formula & space group & measured & theory & remark & result \\
\hline
NaSrCd2GeBi & P3m1, No. 156 & - & r2SCAN+rVV10 & - & shear elastic modulus 27 GPa; Young's modulus E 67 GPa \\
Pt3NiCoMo2 & Pmmn, No. 59 & - & r2SCAN meta-GGA & - & mean atomic volume 14.0 Å3/atom \\
Co2NiCu3As3 & Amm2 & - & r2SCAN+rVV10 & - & mean atomic volume 12.7 Å3/atom \\
Ti2SeS2 & C2/m, No. 12 & - & HSE06+D3 & - & computed band gap 0.00 eV \\
Ti3SiC & Cmcm, No. 63 & - & r2SCAN meta-GGA & - & mean atomic volume 13.5 Å3/atom \\
IrBa2O5 & Pnma, No. 62 & - & r2SCAN meta-GGA & - & shear elastic modulus 48 GPa; Young's modulus E 123 GPa \\
C3Sb4 & R-3m, No. 166 & - & r2SCAN+rVV10 & - & mean atomic volume 24.5 Å3/atom \\
nitrogen dioxide(210) surface & Pnma, No. 62 & - & r2SCAN+rVV10 & - & γ_surf 0.18 J/m2 \\
Ti17CrO3 & R3m & - & DFT (PBEsol) & - & formation energy from the elements -0.77 eV/atom \\
NbIn2O5 & Pc, No. 7 & - & r2SCAN meta-GGA & - & total magnetic moment per atom 0.00 μB per atom \\
Na2AgGaBi2 & P3m1 & - & r2SCAN+rVV10 & - & total magnetic moment per atom 0.00 μB per atom \\
rhombohedral lanthanum ferrite & - & LaFeO3 (orthorhombic perovskite, Pbnm setting, Pnma): density = 6.656 g/cm³ (X-ray density) & r2SCAN+U & - & density 6.63 g cm⁻³; E_compound − E_competing phases 6 meV per atom \\
BiCaNa(101) surface & P4/nmm, No. 129 & - & r2SCAN meta-GGA & - & γ_surf 0.51 J/m2 \\
AlPtSr(0001) surface & P-6m2, No. 187 & - & r2SCAN meta-GGA & - & γ_surf 0.87 J/m2 \\
Ba3V2O7 & I4/mmm & - & constrained RPA (on r2SCAN's bands without spin) & - & intra-atomic exchange parameter J_cRPA for the frontier d states 0.41 eV; ratio (cost of electron transfer between two ions)/(orbital broadening by hopping) 1.25; U/W for the frontier d manifold in the constrained random-phase approximation 1.51; cRPA Hubbard U for the frontier d bands 3.4 eV \\
FeO & I-4m2 & FeO (Fm-3m): ordered moment = 4.03 μB (for Fe, for the composition Fe₀.₉₉O, at 8 K, by neutron diffraction, on a powder) & r2SCAN+U & the magnetic order is undecided & max. atomic moment 3.30 Bohr magnetons; net magnetization 0.00 T \\